Calculated properties

With r2SCAN, we obtain for a neutral Zn vacancy (site 2 of 3) in MgCdZn3O5 (space group Cm) (30-atom cell) an average outward breathing displacement of the defect's nearest neighbours of 0.229 Å and a maximum host-atom displacement of 0.244 Å. Calculations on tellurium-site bismuth (Bi_Te) (next to 6 Li and 3 Na) in Li1 Na1 Te1 (space group P6̄2m, hexagonal) (doped with 5.56% bismuth) with AK13 yield a M_tot per cell of 1 μB and a max. atomic spin moment ms of 0.331 μB. With mBEEF, we obtain for the (100) ThCr2Si2-type SrCo₂Si₂ surface (space group I4/mmm, tetragonal) (3.9 Å slab) a work function φ of 3.6 eV. With HSE06, we obtain for the (101) surface of NbIr4Al5 (space group P4/mmm) (8.7 Å film) a N(E) within ~0.2 eV of EF of 0.296 states/eV per atom. With PBEsol, we obtain for a neutral rhodium antisite on the manganese site (Rh_Mn) (site 3 of 3) in La2 Mn3 P4 Rh1 (space group P4̄m2, tetragonal) (supercell size: 30 atoms, reference: pure elements) (remark: doubtful: the cells may be in different spin or electronic states, so their differences needn't come from the stated change) an E_f of -0.5 eV. With rMS-RPBEl, we obtain for the (11-20) surface of YScAu2Ge2 (space group P3m1) (8.7 Å film) (remark: doubtful: it includes the strain energy of another functional's geometry) a surface formation energy of 1.3 J/m^2. Calculations on germanium-site lithium (Li_Ge) in beta-Ge₃N₄ (space group P6₃/m, hexagonal) (substitution level 1/18) with SOGGA yield a M_tot per cell of 2.999 μB and a max. atomic spin moment ms of 0.481 μB. Calculations on the (112̄0) Au1 Hf1 Zn4 surface (space group P6/mmm, hexagonal) (6.4 Å slab) with PBEsol yield a surface formation energy of 1.4 J/m^2. With HSE06, we obtain for the (101̄1) Bi2 O6 Zn1 surface (space group P3̄1m, trigonal) (9.7 Å slab) a surface formation energy of 0.6 J/m^2. Calculations on the (010) As1 Sc3 Te2 surface (space group C2/c, monoclinic) (12.0 Å slab) with r2SCAN yield a N(E) within ~0.2 eV of EF of 0.684 states/eV per atom. Calculations on Fe1 In1 Ti2 (space group P4/mmm, tetragonal) with SevenNet-0 (machine-learned potential) yield a lowest optical phonon frequency at Γ (imaginary shown as negative) of 84.34 1/cm. Calculations on a neutral germanium antisite on the tantalum site (Ge_Ta) (14-fold site) in Ge4 Hf2 Ta3 (space group P2₁/c, monoclinic) (supercell of 36 atoms) with r2SCAN yield an average outward breathing displacement of the defect's nearest neighbours of 0.023 Å and a maximum host-atom displacement of 0.049 Å. With r²SCAN+D3(BJ), we obtain for Mg7InSn2 (space group I4/mmm) a heat of formation of -0.2 eV per atom. With DD-r²SCANH, we obtain for oxygen-site nitrogen (N_O) (site 3 of 3) in O2 Si1 (space group Ama2, orthorhombic) (substitution level 1/24) a theoretical energy separation between the highest filled and lowest empty states of 6.859 eV, a M_tot per cell of 1 μB and a max. atomic spin moment ms of 0.642 μB. Calculations on a neutral nitrogen monovacancy (V_N) (site 2 of 4) in N8 Ti3 Zr5 (space group Cmm2, orthorhombic) (supercell of 32 atoms) with PBEsol yield a N(E) within ~0.4 eV of EF of 0.374 states/eV per atom. With HSE06, we obtain for LiNbO3-type MgTiO₃ a volume per atom of 10 Å3/atom. As measured, MgTiO3 (R-3) has a volume of 10.26 Å³/atom (diffraction). With PBEsol, we obtain for the (110) Pt3 Ru1 Y4 surface (space group P4/mmm, tetragonal) (7.3 Å slab) a surface formation energy of 1.4 J/m^2. Calculations on a neutral niobium antisite on the arsenic site (Nb_As) in As1 Nb2 Ti1 (space group P1, triclinic) (supercell of 32 atoms) with HSE06 yield a N(E) within ~0.4 eV of EF of 0.596 states/eV per atom. Calculations on Al2 In2 N7 O1 Sc4 (space group Cm, monoclinic) (near pair) with N12 (remark: doubtful: it includes the strain energy of another functional's geometry) yield a pair interaction energy E_int (negative values indicate attraction) of 0.344 eV. With r2SCAN, we obtain for the (100) Al1 Cu2 In1 Te4 surface (space group I4̄, tetragonal) (9.1 Å slab) a surface formation energy of 0.6 J/m^2. Calculations on the (100) Pb1 S5 Sn4 surface (space group I4, tetragonal) (18.3 Å slab) with HSE06 yield a VBM depth below vacuum of 4.7 eV. Calculations on the (110) surface of Ba4Mg5La (space group P4/mmm) (11.8 Å film) with PBEsol yield a surface formation energy of 0.5 J/m^2. Calculations on the (112̄0) Sb2 Se1 Y3 surface (space group P3̄m1, trigonal) (6.4 Å slab) with PET-OMAD-S (machine-learned potential) yield a surface formation energy of 1.1 J/m^2. Calculations on Ba3 Ge2 Ni1 O8 (space group P3̄m1, trigonal) with r2SCAN yield a max. atomic spin moment ms of 1.725 μB. With PBEsol, we obtain for the (110) α-PbO2-type SnO₂ surface (3.7 Å slab) a surface formation energy of 1.1 J/m^2. Calculations on scandium-site niobium (Nb_Sc) in Ni1 Sc1 Ti1 (space group P6̄2m, hexagonal) (substitution level 1/9) with SCAN+rVV10 yield a N(E) within ~0.4 eV of EF of 0.834 states/eV per atom. Calculations on the neutral scandium self-interstitial (Scᵢ) in Cu1 Sc3 (space group Immm, orthorhombic) (supercell of 36 atoms) with r2SCAN yield a N(E) within ~0.4 eV of EF of 1.116 states/eV per atom. With r2SCAN, we obtain for the (10-10) surface of MgSc2N (space group P63/mmc) (8.3 Å film) a work function φ of 3.1 eV. With PBEsol+DMFT, we obtain for a neutral zirconium antisite on the chromium site (Zr_Cr) in Cr1 N5 Ti2 Zr2 (space group R3m, rhombohedral) (supercell of 40 atoms) a max. long-lived d moment (PM state) of 2.390 μB and a maximum equal-time d-shell moment of 2.736 μB. Calculations on Zn substituting for Ga in chalcopyrite CuGaTe2 (space group I-42d) (1 in 8) with PET-MAD-S 1.6+D3(BJ) (machine-learned potential) yield a substitutional energy of -0.1 eV. Calculations on RaAs2O6 (space group P-31m) with r²SCAN+rVV10 yield a volume per atom of 14 Å3/atom. With PBEsol, we obtain for a neutral niobium monovacancy (V_Nb) (site 1 of 3) in Ge7 Nb10 (space group P3̄1m, trigonal) (34-atom simulation cell, Nb-rich chemical potentials) an E_f of 1.9 eV.